DFT results

formula	space group	functional	volume per atom [Å3/atom]	measured
2H-CuAlO₂	#194	PET-OMat-S (machine-learned potential)	10.2	volume 9.99 Å³/atom (diffraction)
tetragonal BaSr₃Ni₄Si₄	#107	HSE06	24.5	-
tetragonal MgCd₂ZnTe₄	#111	PET-OMAD-S (machine-learned potential)	32.4	-
KCsO	P4/nmm	SevenNet-l3i5 (machine-learned potential)	29.3	-